Task: estimate the r²SCAN+rVV10 result for Ir substituting for Pb in α-PbO in P4/nmm (1 in 16).
Answer: a 3.973 angstrom, cell parameter along the c axis 4.994 angstrom, mean distance between the dopant and its 4 nearest neighbours 1.995 angstrom and per-atom volume change ΔV/V_0 -0.592 %

Task: estimate the DFT-r2SCAN result for Y substituting for Zr in ZrB2 (zirconium diboride) in P-3m1 (sublattice concentration 1/18).
Answer: a 3.174 angstrom, cell parameter along the c axis 3.567 angstrom, mean distance between the dopant and its 12 nearest neighbours 2.582 angstrom and per-atom volume change ΔV/V_0 0.842 %

Task: estimate the DFT-PBEsol result for Fe2P (diiron phosphide) in Pnma.
Answer: a 5.508 angstrom, b-axis length 3.529 angstrom, cell parameter along the c axis 6.432 angstrom, crystallographic density D_x 7.581 g cm⁻³, avg. NN distance r_NN 2.162 angstrom and separation of the closest pair of atoms 2.124 angstrom
Experiment gives it a = 5.791, b = 3.552, c = 6.656 Å (powder XRD, on the paper's own axes) and a density of 6.86 g/cm³ (allabogdanite).

Q: What does DFT-r2SCAN give for YTa3N6 in P21/m?
A: The a is 8.531 angstrom, the b-axis length is 3.151 angstrom, the cell parameter along the c axis is 8.862 angstrom and the conventional unit cell angle β is 107.6 degrees.

Q: What does DFT-r2SCAN give for Cl substituting for Te (next to 2 Hg and 2 Zn) in Hg2Zn2SeTe3 in P-4m2 (1 in 12)?
A: The a is 4.388 angstrom, the cell parameter along the c axis is 12.69 angstrom, the mean distance between the dopant and its 4 nearest neighbours is 2.970 angstrom and the per-atom volume change ΔV/V_0 is 0.998 %.

Task: estimate the DFT-r2SCAN result for Be substituting for Pd in pyrite-type palladium diselenide (sublattice concentration 1/16).
Answer: a 6.220 angstrom, mean distance between the dopant and its 6 nearest neighbours 2.521 angstrom and per-atom volume change ΔV/V_0 -0.810 %

Q: What does DFT-r2SCAN give for SrYCuSeTe2 in Cmcm?
A: The a is 4.283 angstrom, the b-axis length is 14.39 angstrom and the cell parameter along the c axis is 10.81 angstrom.

Task: estimate the DFT-r2SCAN result for TlTe (thallium monotelluride) in C2/c.
Answer: a 14.57 angstrom, b-axis length 13.20 angstrom and cell parameter along the c axis 6.181 angstrom

Task: estimate the DFT-r2SCAN result for Hf3TiPd2 in P4mm.
Answer: a 3.226 angstrom, cell parameter along the c axis 10.65 angstrom, crystallographic density D_x 11.93 g cm⁻³, avg. NN distance r_NN 2.829 angstrom and average distance from Ti to its 14 nearest neighbors 3.035 angstrom

Task: estimate the rVV10 result for Ta substituting for Nb (site 2 of 2) in SnNb2MoS8 in P3m1 (sublattice concentration 1/6).
Answer: a 3.404 angstrom, cell parameter along the c axis 24.43 angstrom, mean distance between the dopant and its 6 nearest neighbours 2.503 angstrom and per-atom volume change ΔV/V_0 -0.034 %

Task: estimate the DFT-r2SCAN result for Nb3Si2 in P4/mbm.
Answer: a 6.728 angstrom and cell parameter along the c axis 3.509 angstrom

Q: What does DFT-r2SCAN give for Au substituting for Ni in Ru2Ni in Cmcm (sublattice concentration 1/12)?
A: The a is 7.938 angstrom, the b-axis length is 4.532 angstrom, the cell parameter along the c axis is 4.239 angstrom, the mean distance between the dopant and its 12 nearest neighbours is 2.667 angstrom and the per-atom volume change ΔV/V_0 is 1.557 %.

Task: estimate the DFT-r2SCAN result for Si substituting for P in Ba4Au2AsP in P2/m (sublattice concentration 1/4).
Answer: a 8.092 angstrom, b-axis length 4.809 angstrom, cell parameter along the c axis 8.242 angstrom, mean distance between the dopant and its 6 nearest neighbours 3.327 angstrom and per-atom volume change ΔV/V_0 0.522 %

Q: What does DFT-HSE06 give for Li substituting for Zn in Zn3Si3WO12 in R3 (sublattice concentration 1/6)?
A: The a is 10.99 angstrom, the cell parameter along the c axis is 7.411 angstrom, the mean distance between the dopant and its 4 nearest neighbours is 2.047 angstrom and the per-atom volume change ΔV/V_0 is 0.908 %.

Task: estimate the r²SCAN+D3(BJ) result for Sn substituting for Te in InSiTe3 in P-31m (sublattice concentration 1/18).
Answer: a 7.083 angstrom, cell parameter along the c axis 7.165 angstrom, average nearest-neighbor distance at the doped site 2.686 angstrom and per-atom volume change ΔV/V_0 -1.140 %

Q: What does DFT-r2SCAN give for KCuBi2S4 in P21?
A: The a is 4.022 angstrom, the b-axis length is 14.32 angstrom and the cell parameter along the c axis is 7.197 angstrom.

Task: estimate the DFT-r2SCAN result for B substituting for Si in cadmium silicon phosphide chalcopyrite (with 25% boron).
Answer: a 5.637 angstrom, cell parameter along the c axis 10.15 angstrom, mean distance between the dopant and its 4 nearest neighbours 2.017 angstrom and per-atom volume change ΔV/V_0 -5.149 %

Task: estimate the DFT-r2SCAN result for Nb substituting for Mo (site 3 of 3) in WMo6 in I4/mmm (3.33% Nb).
Answer: a 3.158 angstrom, cell parameter along the c axis 22.08 angstrom, mean distance between the dopant and its 8 nearest neighbours 2.753 angstrom and per-atom volume change ΔV/V_0 0.383 %

Task: estimate the DFT-r2SCAN result for S substituting for Sn in antiperovskite Sr3SnO (sublattice concentration 1/8).
Answer: a 5.127 angstrom, mean distance between the dopant and its 12 nearest neighbours 3.675 angstrom and per-atom volume change ΔV/V_0 -1.198 %

Task: estimate the DFT-PBEsol result for Si substituting for Sn in NpIrSn in P-62m (1 in 9).
Answer: a 7.239 angstrom, cell parameter along the c axis 3.971 angstrom, mean distance between the dopant and its 4 nearest neighbours 2.553 angstrom and per-atom volume change ΔV/V_0 -1.535 %

Q: What does DFT-r2SCAN give for NbRuAu in Cmcm?
A: The a is 3.088 angstrom, the b-axis length is 14.44 angstrom and the cell parameter along the c axis is 4.390 angstrom.

Task: estimate the DFT-r2SCAN result for Ga substituting for Al in Sc2Al in P63/mmc (sublattice concentration 1/12).
Answer: a 4.885 angstrom, cell parameter along the c axis 6.163 angstrom, mean distance between the dopant and its 11 nearest neighbours 3.084 angstrom and per-atom volume change ΔV/V_0 -0.339 %

Q: What does DFT-PBEsol give for Se substituting for Te in MgY2Te4 in I41/amd (sublattice concentration 1/16)?
A: The a is 8.739 angstrom, the cell parameter along the c axis is 12.33 angstrom, the mean distance between the dopant and its 4 nearest neighbours is 2.805 angstrom and the per-atom volume change ΔV/V_0 is -1.392 %.

Task: estimate the DFT-r2SCAN result for Au substituting for Zn (site 4 of 5) in MgZn5S3Se3 in Cm (sublattice concentration 1/15).
Answer: a 14.69 angstrom, b-axis length 3.919 angstrom, cell parameter along the c axis 9.438 angstrom, mean distance between the dopant and its 4 nearest neighbours 2.556 angstrom and per-atom volume change ΔV/V_0 0.634 %

Q: What does DFT-r2SCAN give for In substituting for Ge in Mg2Co2Ge in P4/mbm (25% In) (remark: doubtful)?
A: The a is 5.998 angstrom, the mean distance between the dopant and its 4 nearest neighbours is 2.515 angstrom and the per-atom volume change ΔV/V_0 is 2.903 %.

Q: What does DFT-r2SCAN give for Zr5NbC6 in C2/m?
A: The a is 5.719 angstrom, the b-axis length is 9.902 angstrom, the cell parameter along the c axis is 5.716 angstrom, the crystallographic density D_x is 6.759 g cm⁻³, the avg. NN distance r_NN is 2.308 angstrom and the conventional unit cell angle β is 109.5 degrees.

Task: estimate the DFT-PBEsol result for Y6As5S in C2/m.
Answer: a 6.992 angstrom, b-axis length 12.10 angstrom and cell parameter along the c axis 6.990 angstrom

Task: estimate the DFT-r2SCAN result for Fe substituting for Ca in cubic pyrochlore calcium pyrotantalate (sublattice concentration 1/8).
Answer: a 10.43 angstrom, mean distance between the dopant and its 2 nearest neighbours 1.918 angstrom and per-atom volume change ΔV/V_0 -0.672 %

Task: estimate the DFT-r2SCAN result for Zr substituting for Ti in Ti2Co3Ni in R-3m (sublattice concentration 1/8) (remark: doubtful: the cells may be in different spin or electronic states, so their differences needn't come from the stated change).
Answer: a 4.683 angstrom, cell parameter along the c axis 12.01 angstrom, mean distance between the dopant and its 16 nearest neighbours 2.859 angstrom and per-atom volume change ΔV/V_0 6.004 %

Q: What does DFT-r2SCAN give for BaPd2Zn2 in Fmmm?
A: The a is 6.594 angstrom, the b-axis length is 6.180 angstrom, the cell parameter along the c axis is 10.27 angstrom, the crystallographic density D_x is 7.637 g cm⁻³, the avg. NN distance r_NN is 2.723 angstrom and the average distance from Pd to its 4 nearest neighbors is 2.560 angstrom.

Task: estimate the DFT-r2SCAN result for Al substituting for Mg (site 3 of 4) in Mg4Pd5Sn6 in Cm (sublattice concentration 1/12).
Answer: a 7.733 angstrom, b-axis length 4.467 angstrom, cell parameter along the c axis 18.47 angstrom, mean distance between the dopant and its 4 nearest neighbours 2.606 angstrom and per-atom volume change ΔV/V_0 -0.440 %

Q: What does DFT-PBEsol give for Er substituting for Nb in InNbO4 in P2/c (1 in 4)?
A: The a is 4.876 angstrom, the b-axis length is 5.838 angstrom, the cell parameter along the c axis is 5.217 angstrom, the mean distance between the dopant and its 6 nearest neighbours is 2.132 angstrom and the per-atom volume change ΔV/V_0 is 2.728 %.